Computed values

- Ca2CuO2Br2 (P4/mnc): r²SCAN+U+rVV10 volume 19.8 Å³/atom; vs observed: Ca2CuO2Br2 (I4/mmm): volume = 18.52 Å³/atom (diffraction)
- Ag5Ga (#189): r2SCAN volume 17.0 Å³/atom
- CsTi6Ru8Os8Al8As2 (#123): r2SCAN volume 15.7 Å³/atom
- Sc5GeS4 (I4/m): r2SCAN volume 18.4 Å³/atom
- stannite-type Cu2ZnGeSe4: HSE06 volume 22.1 Å³/atom; vs observed: volume = 21.73 Å³/atom (diffraction)
- BaZnGeO4 (#1): r2SCAN volume 15.8 Å³/atom
- LiPa3O8 (P-62c): r2SCAN volume 14.9 Å³/atom
- Gd2Ge2O7 (P41212): BEEF-vdW volume 14.1 Å³/atom; vs observed: Gd2Ge2O7 (P1): volume = 13.02 Å³/atom (diffraction)
- LiCdTeBr (#31): r2SCAN volume 31.3 Å³/atom
- BeNiAl4O8 (Cmc21): r²SCAN+U volume 8.7 Å³/atom
- Ag2PbZnS4 (#82): r²SCAN+rVV10 volume 23.3 Å³/atom
- Sc2Ir3Ga (#65): r2SCAN volume 15.6 Å³/atom